Simulation summary

## CsRbPt$_3$S$_4$ (Fmm2), (110)-oriented surface, 5.5 Å thick layer
GGA-PBE results
remark: doubtful: it includes the strain energy of another functional's geometry
γ$_{surf}$: 0.7 J m-2

## Sc$_4$AlInN$_6$ (C2/m), (010)-oriented surface, 14.0 Å thick layer
DFT-LDA results
E$_{vac}$ − E$_{VBM}$: 3.8 eV

## W$_2$B (I4/mcm), point defect $\mathrm{Mo_{W}}$, substitution level 1/16
GGA-PBEsol results
ΔE$_{sub}$: -0.1 eV

## ZrSnS4 (P-3m1), neutral S vacancy (next to 3 Zr), 24-atom cell, from the pure elements
SevenNet-l3i5+D3(BJ) (machine-learned potential) results
defect formation enthalpy ΔH$_f$: 3.3 eV

## Zn2SeO (P-4m2)
DFT-LDA results
remark: doubtful
D(E) averaged from about 0.4 eV below to about 0.4 eV above E$_F$: 0.040 states/eV per atom

## ordered HgSe$_{0.5}$Te$_{0.5}$ (R3m), point defect $\mathrm{Vac_{Te}}^{0}$, supercell of 28 atoms
HSE03 results
computed largest energy gap near the Fermi level: 0.444 eV
computed highest occupied to lowest unoccupied eigenvalue gap: 0.444 eV

## Rh$_3$Ni$_2$ (C2/m)
GGA-PBE results
V/N: 13 Å^3/atom

## Ga$_2$S$_3$ (Imm2)
PET-MAD-S 1.6 (machine-learned potential) results
ΔH$_f$: -0.8 eV per atom
experimental value: Ga2S3 (Cc): formation enthalpy -122.8 kcal/mol (298 K)

## In2GaAl4PAs6 (Cm)
GFN1-xTB (tight binding) results
V/N: 23 Å^3/atom

## TiTaC (Imma), (110)-oriented surface, 4.3 Å thick layer
GGA-PBEsol results
D(E) averaged from about 0.2 eV below to about 0.2 eV above E$_F$: 0.629 states/eV per atom

## KNaTeO3 (P3)
MACE-MPA-0 (machine-learned potential) results
V/N: 18 Å^3/atom

## tetragonal GeO$_2$, point defect $\mathrm{Li_{i}}^{0}$, 24-atom simulation cell, O-rich chemical potentials
PW91 results
remark: doubtful: it includes the strain energy of another functional's geometry
defect formation enthalpy ΔH$_f$: 0.8 eV

## clinopyroxene MgGeO$_3$
GGA-PBE results
computed bandgap energy: 2.5 eV
experimental value: MgGeO3 (Pbca): optical gap 5.68 eV (polycrystal, 295 K, diffuse reflectance)

## fcc Al, (001)-oriented surface, 10.1 Å thick layer
DFT-LDA results
WF: 4.5 eV
experimental value: work function 4.41 eV (fcc, (001) face)

## CsScCl3 (Pm-3m)
WC+SOC results
D(E) averaged from about 0.4 eV below to about 0.4 eV above E$_F$: 0.494 states/eV per atom

## MgI$_2$, point defect $\mathrm{Mg_{I}}^{0}$ in a sheet, supercell of 36 atoms
GGA-PBEsol results
electron affinity χ: 3.1 eV

## hcp Cd, (0001) biaxial strain, ε$_∥$ = +2%
GGA-PBE results
length of lattice vector a: 3.096 angstrom
unit-cell parameter c: 5.560 angstrom
experimental value: unstrained Cd (P63/mmc): a = 2.979, c = 5.618 Å

## GaAl$_5$As$_6$ (P3m1), point defect $\mathrm{In_{Al}}$ (site 4 of 5), substitution level 1/15
RPBE results
remark: doubtful: it includes the strain energy of another functional's geometry
ΔE$_{sub}$: 0.6 eV

## HfZrN2 (P4/mmm), (110) surface, 6.8 Å film
GGA-PBEsol results
WF: 2.3 eV

## Cu$_2$FeGeS$_4$ (Fmm2), point defect $\mathrm{In_{Fe}}$, substitution level 1/4
PET-OMat-S (machine-learned potential) results
ΔE$_{sub}$: -0.2 eV

## wurtzite CuI, point defect $\mathrm{Zn_{Cu}}$, substitution level 1/18
LAK results
remark: doubtful
total spin moment m$_s$ of the cell: 0.999 μB

## V4ON3 (Pm-3m)
r²SCAN results
v$_L$ (polycrystal): 8.816 km/s
aggregate shear-wave velocity V$_S$: 4.460 km/s
θ$_D$^el: 723.6 K

## Sb2AsS2 (C2/m)
PET-OMAD-S (machine-learned potential) results
ΔH$_f$: -0.2 eV per atom

## AlZrNi$_2$In (Cmmm)
GGA-PBEsol results
ΔH$_f$: -0.4 eV per atom